ZrGaIn2 (No. 139)
functional: PET-OMAD-S (machine-learned potential)
wavenumber of the lowest-lying optical phonon at the Brillouin zone centre (negative if imaginary): 86.47 cm⁻¹

Ni2AgZn (No. 225), at 16 GPa
functional: DFT (r2SCAN)
lattice parameter a: 5.721 Å
crystal density: 10.31 g/cm³
mean nearest-neighbour distance: 2.477 Å
average Ni-site bond length (8 nearest neighbors): 2.477 Å

Cs2Rb2CdP2 (No. 166)
functional: DFT (r2SCAN)
effective mass of electrons: 0.31 m_0

FeSb2 (No. 140)
functional: DFT (r2SCAN)
remark: doubtful
cell volume per atom: 20.5 A^3/atom
experiment: FeSb2 (Pnnm): volume 20.32 Å³/atom (diffraction)

ordered Mg0.75Zn0.25Se0.75Te0.25 (No. 8)
functional: hybrid DFT (HSE06)
heat of formation: -1.17 eV/atom

InGa3Al3N7 (No. 160)
functional: DFT-PBEsol
bulk modulus B_0: 182 GPa

B20 RhGe (No. 198)
functional: DFT (LDA)
heat of formation: -0.55 eV/atom
experiment: RhGe (Pnma): formation enthalpy -110 kJ/mol (by direct synthesis calorimetry)

Li3UO4 (No. 139), +1% uniaxial strain along [100]
functional: hybrid DFT (HSE06)
theoretical band gap E_g: 3.45 eV

Mn6N (No. 162), +1.6% biaxial strain in the (0001) plane
functional: DFT (r2SCAN)
remark: without LO-TO splitting
maximum zone-center phonon frequency (no LO-TO splitting): 654 cm⁻¹

ordered Rb0.5Na0.5LiS (No. 99)
functional: PET-OMat-S (machine-learned potential)
cell volume per atom: 22.4 A^3/atom

BaCo2F6 (No. 162), +2.4% uniaxial strain along [11-20]
functional: MACE-MPA-0 (machine-learned potential)
remark: without LO-TO splitting
maximum zone-center phonon frequency (no LO-TO splitting): 405 cm⁻¹

ZnGeO3 (No. 38)
functional: MACE-MPA-0+D3(BJ) (machine-learned potential)
cell volume per atom: 14.6 A^3/atom